DFT results

Ti<sub>4</sub>MoGeSi<sub>2</sub> (Imm2), (001) biaxial strain, ε = +1.2% by HSE06 hybrid DFT → volume 15.1 Å³/atom
Au6InSb (Pmm2), -3% uniaxial strain along [100] by PET-MAD-S 1.6 (machine-learned potential) (remark: doubtful: it relaxed to a cell whose proportions differ from the given one's by over 8%) → volume 19.3 Å³/atom
Au<sub>2</sub>InBi<sub>2</sub> (P2<sub>1</sub>/m), (100) biaxial strain, ε = -1.6% by DFT (PBEsol) → volume 25.4 Å³/atom
GaB<sub>4</sub>As<sub>3</sub>PSb (P1), (100) biaxial strain, ε = +1% by DFT (PBEsol) → volume 15.7 Å³/atom
AuS2Cl (C2221) by r2SCAN+D3(BJ) → volume 24.2 Å³/atom
CoSi2 (P6/mmm) by PET-OMat-S (machine-learned potential) → volume 12.8 Å³/atom [measured: CoSi2 (Fm-3m): volume 12.87 Å³/atom (diffraction)]
Li<sub>2</sub>CuBiS<sub>4</sub> (Pc) by PET-MAD-S 1.6 (machine-learned potential) → volume 21.9 Å³/atom
TaNb<sub>5</sub>W<sub>4</sub>Co<sub>2</sub> (I4mm) by r2SCAN meta-GGA (remark: doubtful: a missing or small moment may come from starting with too little spin, or none) → volume 16.0 Å³/atom
Ta<sub>5</sub>Fe (Cmmm), opposite spins on successive (010) layers by DFT (PBEsol) → volume 16.4 Å³/atom
CsCaBiBr<sub>6</sub> (P-31c) by DFT (PBEsol) → volume 41.8 Å³/atom
CO<sub>2</sub> (P4<sub>2</sub>/mnm), external pressure of 6 GPa by r2SCAN+rVV10 → volume 10.6 Å³/atom [measured: CO2 (Pa-3) at ambient pressure: volume 14.82 Å³/atom (150 K, diffraction)]
MgZnGa<sub>2</sub>Al<sub>2</sub>O<sub>8</sub> (Imm2) by HSE06 hybrid DFT → volume 9.9 Å³/atom
BaCuGa<sub>3</sub> (I4mm), (001) biaxial strain, ε = +1.6% by DFT (PBEsol) → volume 21.2 Å³/atom
BAl<sub>6</sub>P<sub>2</sub>As<sub>5</sub> (Imm2), (001) biaxial strain, ε = +1% by PET-MAD-S 1.6+D3(BJ) (machine-learned potential) → volume 20.8 Å³/atom
CuHg<sub>2</sub>AlSe<sub>4</sub> (Cm) by WC → volume 24.3 Å³/atom
Pd<sub>3</sub>Cu<sub>2</sub>In<sub>2</sub> (C2/m) by PET-OMat-S (machine-learned potential) → volume 15.9 Å³/atom
Lu<sub>2</sub>PN<sub>2</sub> (I4/mmm) by HSE06 hybrid DFT → volume 15.8 Å³/atom
HfZr<sub>2</sub>S<sub>5</sub>Te (P1), (001) biaxial strain, ε = +2% by CHGNet 0.3.0+D3(BJ) (machine-learned potential) → volume 23.8 Å³/atom
Ca3IrO6 (Fm-3m) by r2SCAN meta-GGA → volume 13.5 Å³/atom
Y<sub>2</sub>SnC (P6<sub>3</sub>/mmc) by MS0 → volume 22.4 Å³/atom
Co<sub>4</sub>Pd<sub>3</sub>Ir (Immm) by r2SCAN meta-GGA → volume 13.0 Å³/atom
Rb<sub>2</sub>KNaCu<sub>2</sub>Sb<sub>2</sub> (Pm) by HSE06 hybrid DFT → volume 33.2 Å³/atom
La<sub>4</sub>Ir<sub>3</sub>Zn (Pmm2), +1.5% uniaxial strain parallel to [100] by DFT (PBEsol) → volume 23.8 Å³/atom
La2RhPt3Sn4 (P-4m2), at 4 GPa by r2SCAN meta-GGA → volume 21.8 Å³/atom
Hf<sub>7</sub>AlC<sub>2</sub>N<sub>2</sub> (Pmm2), external pressure of 8 GPa by r2SCAN meta-GGA → volume 14.7 Å³/atom
FeNi<sub>4</sub>Zn<sub>3</sub> (P4/mmm) by DFT (PBEsol) → volume 11.3 Å³/atom
MnFe3Pd3Ni (Pmm2), +1.6% biaxial strain in the (001) plane by SevenNet-l3i5 (machine-learned potential) → volume 13.4 Å³/atom
BaPb (P-1) by HSE06 hybrid DFT → volume 38.3 Å³/atom
InAuS (R-3m) by r2SCAN meta-GGA → volume 24.7 Å³/atom
BaPtPb3 (I4mm) by PET-OMat-S (machine-learned potential) → volume 31.0 Å³/atom
TaSe<sub>2</sub> (R-3m) by r2SCAN+D3(BJ) → volume 22.2 Å³/atom [measured: TaSe2 (P63/mmc): volume 21.67 Å³/atom (diffraction)]
SrMnIn<sub>3</sub> (Pm-3m) by MACE-MPA-0+D3(BJ) (machine-learned potential) → volume 26.2 Å³/atom